First-principles data

Sr2HfTiO6 [Pmm2, no. 25], (100)-plane biaxial strain: -3%
functional: PBEsol
atomic volume: 12.3 Å^3/atom

FeCoNi2 [R-3m], -0.5% biaxial strain in the (0001) plane
functional: PBEsol
strain perpendicular to the (0001) plane: 0.251 %

MoSSe [P3m1], +3% biaxial strain in the (0001) plane
functional: PBE+D3(BJ)
cell parameter a: 3.306 Å
length of lattice vector c: 24.52 Å
ρ: 5.925 g/cm^3
average nearest-neighbor distance ⟨d_NN⟩: 2.475 Å
shortest Se–neighbor distance in the first coordination shell: 2.532 Å
maximum distance from Se to its first-shell neighbors: 2.540 Å
measured: MoSSe (P3m1): a = 3.25 Å (film, 1 layer, 13 K, STM height profile)

CuO [P42/mmc, no. 131]
functional: WC
atomic volume: 10.8 Å^3/atom
measured: CuO (C2/c): volume 10.13 Å³/atom (diffraction)

ReTe2 [Pa-3, no. 205]
functional: rVV10
net spin moment: 0.26 Bohr magnetons per atom

AuSi2N3 [Cmc21, no. 36]
functional: r²SCAN
electron band mass: 1.29 m0

GaSbP2 [Ima2, no. 46]
functional: PET-MAD-S 1.6 (machine-learned potential)
enthalpy of formation: -0.09 eV atom⁻¹

GeSn8C [Imm2, no. 44]
functional: PBE
enthalpy of formation: 0.35 eV atom⁻¹

kyawthuite (BiSbO4) [C2/c, no. 15], (001)-plane biaxial strain: +2%
functional: PET-OMat-S (machine-learned potential)
atomic volume: 14.0 Å^3/atom
measured: unstrained BiSbO4 (C2/c): volume 12.86 Å³/atom (293 K, diffraction)

CdI2-type VTe2
functional: vdW-DF-cx
net spin moment: 0.24 Bohr magnetons per atom

GeSnBr2I2 [R3m, no. 160], uniaxial strain ε = -1.2% along [1-100]
functional: rev-vdW-DF2
electron band mass: 0.35 m0

CsSbP2O8 [P-3], -0.8% uniaxial strain along [0001]
functional: MACE-MPA-0 (machine-learned potential)
atomic volume: 16.2 Å^3/atom
measured: unstrained CsSbP2O8 (P-3): volume 15.50 Å³/atom (293 K, diffraction)

MoS2, sheet, +1.6% biaxial strain in its plane
functional: PBEsol
lowest optical-branch frequency at the BZ center (negative for an imaginary mode): 281.2 cm^-1

tetragonal ZrO2
functional: rigid-ion Morse (force field)
remark: doubtful: this method may have relaxed the cell to another structure than the given one; without LO-TO splitting
highest-frequency Γ mode without LO–TO splitting: 914 cm^-1
measured: highest zone-centre phonon 648 cm⁻¹ (tetragonal, powder, Raman spectroscopy)

ZrNbPt2 [Amm2, no. 38]
functional: PBEsol
N(E) within ~0.2 eV of E_F: 0.572 states/eV per atom
average Fermi velocity: 3.875 10⁵ m/s

Ge2Sb2S2Te3 [Cm, no. 8]
functional: r²SCAN
shortest Sb–neighbor distance in the first coordination shell: 2.606 Å
maximum distance from Sb to its first-shell neighbors: 3.376 Å

B2 NiGa [Pm-3m, no. 221], at the lattice parameters of NiAl
functional: revPBE
net spin moment: 0.00 Bohr magnetons per atom

Cd2BeSe3 [P3m1, no. 156]
functional: PBEsol
atomic volume: 24.3 Å^3/atom

GeBi2P2I2 [R-3m, no. 166]
functional: rev-vdW-DF2
ρ: 6.688 g/cm^3
average nearest-neighbor distance ⟨d_NN⟩: 2.927 Å
cell parameter a: 4.100 Å
length of lattice vector c: 41.27 Å
mean distance between the phosphorus site and the 6 closest atoms: 2.802 Å

SnSeTe, freestanding sheet
functional: r²SCAN
remark: doubtful
CBM depth below vacuum: 5.17 eV

Ni2GeSi [P21/m, no. 11], at 2.5 GPa
functional: PBEsol
atomic volume: 12.3 Å^3/atom

Bi2SeTe2, freestanding sheet
functional: PBEsol
calculated minimum direct band gap: 1.173 eV

Sr2TiNbO6 [P4/mmm, no. 123], at the lattice parameters of Sr2ZrNbO6
functional: vdW-DF-cx
N(E) within ~0.2 eV of E_F: 0.241 states/eV per atom

c-BP
functional: GW (G0W0 from PBE)
calculated minimum direct band gap: 4.271 eV
measured: BP (F-43m): smallest direct gap 4.25 eV (film, photo- and electroreflectance)